## zinc-blende GaAs [F-43m], +3% biaxial strain in the (001) plane, other dimensions held
DFT (PBEsol) results
minimum optical phonon frequency ω_min at the Γ point (imaginary modes negative): 242.5 1/cm

## villiaumite (sodium fluoride)
DFT (PBE) results
average ε∞: 1.864
long-wavelength refractive index n∞ averaged over polarisation directions: 1.365
extraordinary minus ordinary refractive index: 0.000
measured: electronic permittivity = 1.74, refractive index = 1.32

## ScBN2 [P3m1, trigonal]
DFT (PBE) results
volume per atom: 10 Å³/atom

## GeSi7 [R3, rhombohedral], -1.5% biaxial strain parallel to (0001)
Tersoff (force field) results
strain-induced change in total energy: 4.212 meV/atom
avg. in-plane stress (+ = tension): -2.440 GPa